GGA-PBE predicts that Y4P3S in Pm-3m, #221 has a density of 4.470 g/cm³, a mean distance to the nearest neighbour of 2.815 Å, a lattice constant a of 5.631 Å, a mean distance from S to its 6 nearest neighbours of 2.815 Å and a mean distance from P to its 6 nearest neighbours of 2.815 Å. PBE+D3(BJ) predicts that ordered In0.25Ga0.75Se in Pm, #6 has a density of 5.196 g/cm³, a mean distance to the nearest neighbour of 2.492 Å, a lattice constant a of 6.651 Å, a lattice constant b of 3.836 Å, a lattice constant c of 8.328 Å and a β of the conventional cell of 105.7 °. r²SCAN gives Y2Zr2O7 in Fd-3m a density of 5.423 g/cm³, a mean distance to the nearest neighbour of 2.135 Å, a lattice constant a of 10.50 Å and a mean distance from Y to its 8 nearest neighbours of 2.445 Å. In experiments on CoNb3S6 (P6322), the density is 5.14 g/cm³ (X-ray) and a = 5.76, c = 11.86 Å (single crystal, single-crystal X-ray diffraction). GGA-PBEsol predicts that CoNb3S6 in P6_322, #182 has a density of 5.510 g/cm³, a mean distance to the nearest neighbour of 2.330 Å, a lattice constant a of 5.683 Å, a lattice constant c of 11.42 Å and a mean distance from Nb to its 6 nearest neighbours of 2.461 Å.